Calculated properties

With HSE06@PBE, we obtain for the (1 1 0) facet of rutile GeO₂ (space group P4₂/mnm) (12.5 Å thick film) a calculated direct gap E_g,dir of 3.237 eV. Experimentally, bulk GeO2 (rutile, P42/mnm) has a band gap of 4.68 eV.
With PBEsol, we obtain for the (1 0 0) facet of AsIn₃N₂ (space group Imm2) (7.5 Å thick film) a mean nearest-neighbor separation of 2.190 Å, a film thickness measured between the outermost atomic centers of 6.948 Å and a shortest interatomic distance d_min of 2.064 Å.
With PBEsol, we obtain for the (1 1 0) facet of NaAgCl₂ (sodium silver chloride) (space group P4/mmm) (8.3 Å thick film) a surface energy γ of 0.18 J/m².
Calculations on ScIrSi₃ (scandium iridium silicide) (space group I4mm) with MACE-MPA-0 (machine-learned potential) yield an incompressibility of 136 GPa.
Calculations on a gallium substitutional on tin (next to 6 S) in S₇SeSn₄ (space group R3m) (1 of 8 replaced) with SevenNet-0 (machine-learned potential) yield a substitutional energy of 0.05 eV.
Calculations on WMoTe4 (space group Cm) with GLLB-SC (remark: doubtful) yield a m_h* (harmonic average over directions) of 1.589 mₑ.
With PBEsol, we obtain for a zinc substitutional on indium (site 2 of 2) in intermetallic Zr₃Ag₃In₂ (space group Pmm2) (1 of 8 replaced) a substitutional energy of 0.39 eV.
With AM05, we obtain for the (1 1 0) facet of α-CuInSe₂ (4.2 Å thick film) (remark: doubtful: it includes the strain energy of another functional's geometry) a surface energy γ of 0.34 J/m².
Calculations on C₂N₃Ti₅ (space group I4/mmm) with PET-OMat-S (machine-learned potential) yield a shear modulus (VRH average) of 180.9 GPa, an E_VRH of 437.3 GPa, an elastic tensor component C11 of 483.0 GPa, an elastic tensor component C12 of 147.8 GPa, an elastic tensor component C13 of 120.1 GPa and an elastic tensor component C33 of 509.9 GPa. When C2N3Ti5 (alloy, Fm-3m) is measured, the Young's modulus is 459 GPa (298 K, sound velocity). When TiC0.40N0.60 (alloy, Fm-3m) is measured, the shear modulus is 199 GPa (296 K, surface Brillouin scattering).
Calculations on the (0 0 1) facet of rock-salt OZn (17.1 Å thick film) with HSE06@PBE yield a calculated E_gap of 2.58 eV. As measured, bulk OZn (hexagonal) has a band gap of 3.44 eV (direct, at low temperature).
Calculations on intermetallic Sr₂Li₂AlSn (space group P6₃mc) with SevenNet-l3i5 (machine-learned potential) yield a shear modulus (VRH average) of 13.44 GPa, an E_VRH of 34.15 GPa, a highest Γ-point phonon frequency of the simulation cell of 284.2 1/cm, an enthalpy of mixing ΔH_mix from the P63/mmc end members SrLiSn and SrLiAl of -2.219 meV/atom, a Poisson's ratio (Hill) of 0.270 and a longitudinal wave velocity of the polycrystalline aggregate of 3.613 km s⁻¹.
With PBEsol, we obtain for the (11-20) surface of Cs4RhCuC4 (space group P-3m1) (8.4 Å film) a calculated E_gap of 0.64 eV.
With PBEsol, we obtain for the (0 0 1) facet of intermetallic InGaBi₂ (space group P4̄m2) (14.2 Å thick film) (remark: doubtful: it includes the strain energy of another functional's geometry) a surface energy γ of 0.32 J/m².
Calculations on InAlS₃ (indium aluminum sulfide) (space group R3c) with MACE-MPA-0 (machine-learned potential) yield a ΔE_f of -0.74 eV atom⁻¹.
With PBE+D3, we obtain for 2H-AlN (+2.4% biaxial strain in the (0001) plane) a calculated largest spacing between adjacent energy levels near the Fermi level of 3.794 eV and a calculated energy gap between occupied and unoccupied states of 3.794 eV. In the lab, unstrained AlN (wurtzite, P63mc) shows a band gap of 6.2 eV (300 K, direct).
Calculations on the (112̄0) facet of intermetallic FePtNi (space group P3m1) (5.3 Å thick film) with PET-OMat-S (machine-learned potential) yield a surface energy γ of 2.17 J/m².
With SevenNet-l3i5 (machine-learned potential), we obtain for S₃Te (space group Im3̄m) a V/N of 20.3 Å3/atom.
With PET-MAD-S 1.6 (machine-learned potential), we obtain for the (001) surface of TiNbN2 (space group I41/amd) (6.4 Å film) a surface energy γ of 1.07 J/m².
Calculations on AlAs₃Ga₃Sb (space group Cm) with MACE-MPA-0 (machine-learned potential) yield a frequency of the lowest Γ-point optical mode (negative values denote imaginary frequencies) of 53.20 1/cm.
Calculations on AsGaInN (space group Pmc2₁) with PET-MAD-S 1.6 (machine-learned potential) yield a V/N of 18.7 Å3/atom.
Calculations on a two-dimensional crystal of MoTe₂ (molybdenum telluride) with PBEsol yield a DOS within ~0.4 eV of E_F of 0.292 states/eV per atom.
Calculations on MnFeTe2 (space group P-3m1) with PBEsol yield a ΔE_f of -0.04 eV atom⁻¹.
Calculations on the (1 0 0) facet of HgO₄S (space group Pmn2₁) (13.1 Å thick film) with HSEsol yield an ionization energy of 8.70 eV.
Calculations on Cd4Hg2Se5S (space group P3m1) with PBEsol yield an incompressibility of 53 GPa.
Calculations on the (0001) surface of corundum-type In2O3 (space group R-3c) (4.9 Å film) with PBE+D3(BJ) yield a calculated direct gap E_g,dir of 1.122 eV. Experiment gives bulk In2O3 (Ia-3) a band gap of 2.7 eV.
With PBE, we obtain for a silicon substitutional on gallium (6-fold site) in Mg₂Ga₃AlO₈ (magnesium gallium aluminum oxide) (space group Imm2) (1 of 6 replaced) (remark: doubtful: it includes the strain energy of another functional's geometry) a substitutional energy of -0.07 eV.
Calculations on a mercury substitutional on aluminum (site 4 of 5) in intermetallic WMoAl₁₀ (space group P312) (1 of 30 replaced) with revPBE yield a DOS within ~0.4 eV of E_F of 0.204 states/eV per atom.
Calculations on intermetallic FeCoTi₂ (space group Fm3̄m) with r2SCAN (remark: doubtful) yield an incompressibility of 151 GPa.
With LDA, we obtain for LaFeO₃ (lanthanum iron oxide) (space group Pm3̄m) an incompressibility of 219 GPa. In experiments on LaFeO3 (Pnma), the bulk modulus is 170 GPa (powder, 290 K, high-pressure neutron diffraction to 5.5 GPa).
Calculations on the (1 1 1) facet of vacancy-ordered double perovskite Cl₆Cs₂Te (12.1 Å thick film) with r2SCAN yield an electron affinity of 3.27 eV.
With PBE+D3, we obtain for the (1 0 0) facet of θ-Al₂O₃ (11.6 Å thick film) a calculated E_gap of 4.43 eV. In the lab, bulk Al2O3 (θ, C2/m) shows a band gap of 7.4 eV.
Calculations on Zr₂VN₃ (zirconium vanadium nitride) (space group P3̄m1) with PBE (remark: doubtful) yield a DOS within ~0.4 eV of E_F of 0.539 states/eV per atom.